With mBEEF, we obtain for PtAgBi₂(10-10) surface (P-3m1, #164) (3.8 Å film) a DOS within ~0.2 eV of E_F of 0.257 states/eV per atom.

Calculations on Cu₃FeS₄ (I-42m, #121) with SOGGA yield a DOS within ~0.4 eV of E_F of 0.616 states/eV per atom, a spin polarization around the Fermi energy of 16.84 % and a highest spin magnetic moment among all atomic sites of 2.424 μ_B.

With SevenNet-0 (machine-learned potential), we obtain for substitutional Br on the F site (Br_F) in Rb₂CaZnF₆ (Fm-3m, #225) (1 in 24) a substitution energy E_sub of 3.19 eV.

With DFT (r2SCAN), we obtain for La₅Sn₂Ge(010) surface (Pbam, #55) (6.3 Å film) a mean NN distance of 3.082 Å, a film thickness t from the outermost nuclear positions of 5.166 Å and a minimum nearest-neighbour distance of 2.988 Å.

Calculations on ZrRuPdGa(100) surface (I-4m2, #119) (4.2 Å film) with DFT-PBEsol yield a work function φ of 3.97 eV.

With hybrid DFT (HSE06), we obtain for a neutral Al-on-Mo antisite (site 1 of 2) in Mo5RuAl2 (P-4m2) (32-atom cell, from the pure elements) (remark: doubtful: it includes the strain energy of another functional's geometry) an E_form of -0.25 eV.

Calculations on Bi substituting for Ge (site 2 of 3) in IrGe4 (P3121) (1 in 24) with DFT (r2SCAN) yield a substitution energy E_sub of 0.69 eV.

With MS2, we obtain for the (11-20) surface of ScInSe2 (R-3m) (9.6 Å film) (remark: doubtful: it includes the strain energy of another functional's geometry) an E_surf of 0.64 J m-2.

With PET-OMat-S (machine-learned potential), we obtain for Pd8AuSn6 (R-3) (remark: without LO-TO splitting) a highest Γ-point phonon frequency of 181 cm^-1.

With HSE06+D3(BJ), we obtain for a neutral At-on-Cd antisite (site 1 of 2) in CdAt2 (R-3m) (24-atom cell) a calculated largest energy gap near the Fermi level of 0.327 eV and a calculated HOMO-LUMO gap of 0.000 eV.

With DFT-PBEsol, we obtain for a neutral Y-on-Mg antisite (Y_Mg) (next to 10 Mg, 1 Mn and 1 Y) in Mg₁₄YMn (P-6m2, #187) (32-atom cell) an average displacement of first-nearest-neighbor atoms away from the defect site of 0.028 Å and a max. displacement of host atoms of 0.286 Å.

Calculations on Cd substituting for In (site 2 of 3) in In5Se6 (C2/m) (1 in 15) with DFT (r2SCAN) yield a lattice constant a of 6.995 Å, a unit cell dimension b of 12.07 Å, a c-axis lattice parameter of 7.064 Å, an average bond length at the dopant site (6 nearest neighbors) of 2.845 Å and a ΔV/V (per-atom volumes) of -1.038 %.

Calculations on substitutional Cd on the Pd site (Cd_Pd) in TiPt₉Pd₂ (P4/mmm, #123) (1 in 4) with DFT-PBEsol yield a substitution energy E_sub of -0.60 eV.

When Sc2C (R-3m) is measured, a = 3.337, c = 16.346 Å (295 K, powder X-ray diffraction). Calculations on Sc2C (R-3m) with DFT (r2SCAN) yield a lattice constant a of 3.335 Å, a c-axis lattice parameter of 16.55 Å, a ρ_calc of 3.184 g/cm³, a mean NN distance of 2.285 Å and a minimum nearest-neighbour distance of 2.285 Å.

Calculations on substitutional La on the Ca site (La_Ca) in CaPdCuZn (R3m, #160) (1 in 8) with DFT-PBEsol yield a DOS within ~0.4 eV of E_F of 0.422 states/eV per atom.

Calculations on substitutional N on the S site (N_S) (2-fold site) in In₅As₃S₃ (Pm, #6) (1 in 9) with DFT (r2SCAN) yield a total magnetic moment per cell of 1 μ_B and a highest spin magnetic moment among all atomic sites of 0.810 μ_B.